Calculated properties

| Crystal | Space group | System | Functional | Remark | Result | lab value |
|---|---|---|---|---|---|---|
| tetragonal InMn2Ti | P4/mmm, No. 123 | - | MACE-MPA-0 (machine-learned potential) | - | C44 96.09 GPa; Poisson's ratio (Hill) 0.275; isotropic aggregate VP 4.788 km/s; transverse elastic wave velocity in the polycrystal 2.668 km/s; Debye temperature from elastic constants 353.9 K | - |
| rhombohedral VMn3Ag3Te8 | R-3m, No. 166 | - | PET-OMat-S (machine-learned potential) | - | C44 12.79 GPa; Poisson's ratio (Hill) 0.372; isotropic aggregate VP 3.046 km/s; transverse elastic wave velocity in the polycrystal 1.377 km/s; Debye temperature from elastic constants 156.9 K | - |
| tetragonal Al5Pt2Co2Rh | P4/mmm, No. 123 | - | DFT-HSE06 | doubtful | C44 109.8 GPa; Poisson's ratio (Hill) 0.298; isotropic aggregate VP 5.436 km/s; transverse elastic wave velocity in the polycrystal 2.917 km/s; Debye temperature from elastic constants 410.4 K | - |
| rhombohedral V2Ti3 | R-3m, No. 166 | - | MACE-MPA-0 (machine-learned potential) | - | C44 28.76 GPa; Poisson's ratio (Hill) 0.359; isotropic aggregate VP 5.250 km/s; transverse elastic wave velocity in the polycrystal 2.464 km/s; Debye temperature from elastic constants 332.5 K | V2Ti3 (alloy, Im-3m): Debye temperature = 258.5 K (calorimetric, low-temperature normal-state C/T against T^2) |
| La2CoCuGe2 | P-6m2 | - | PET-OMat-S (machine-learned potential) | - | C44 30.34 GPa; Poisson's ratio (Hill) 0.353; isotropic aggregate VP 4.008 km/s; transverse elastic wave velocity in the polycrystal 1.911 km/s; Debye temperature from elastic constants 229.5 K | - |
| tetragonal BiCdBaH | P4/nmm, No. 129 | in the BaCdBiF lattice | SevenNet-l3i5 (machine-learned potential) | - | C44 1.23 GPa; Poisson's ratio (Hill) 0.429; isotropic aggregate VP 2.393 km/s; transverse elastic wave velocity in the polycrystal 0.842 km/s; Debye temperature from elastic constants 93.99 K | - |
| rhombohedral SnLa2BaO6 | R-3, No. 148 | - | MACE-MPA-0 (machine-learned potential) | - | C44 31.52 GPa; Poisson's ratio (Hill) 0.298; isotropic aggregate VP 4.999 km/s; transverse elastic wave velocity in the polycrystal 2.680 km/s; Debye temperature from elastic constants 342.7 K | - |
| Ga4NPAs2 | P-4m2 | - | DFT-PBEsol | - | C44 61.60 GPa; Poisson's ratio (Hill) 0.264; empirically predicted hardness HV 7.461 GPa; isotropic aggregate VP 5.425 km/s; transverse elastic wave velocity in the polycrystal 3.071 km/s; Debye temperature from elastic constants 382.6 K | - |
| trigonal Zn4Cd2Se3Te3 | P3m1, No. 156 | - | PET-OMat-S (machine-learned potential) | - | C44 13.78 GPa; Poisson's ratio (Hill) 0.323; isotropic aggregate VP 3.545 km/s; transverse elastic wave velocity in the polycrystal 1.811 km/s; Debye temperature from elastic constants 197.4 K | - |
| PtAg6 | I4/mmm | - | EAM (force field) | - | C44 47.67 GPa; Poisson's ratio (Hill) 0.358; isotropic aggregate VP 3.657 km/s; transverse elastic wave velocity in the polycrystal 1.720 km/s; Debye temperature from elastic constants 226.2 K | - |
| PdAgZnCd | F-43m | - | DFT-HSE06 | - | C44 44.32 GPa; Poisson's ratio (Hill) 0.418 | - |
| tetragonal Zn4Co5Ta | P4/mmm, No. 123 | - | DFT-PBEsol | doubtful: the cell is unstable against strain in DFT | C44 109.0 GPa; Poisson's ratio (Hill) 0.330 | - |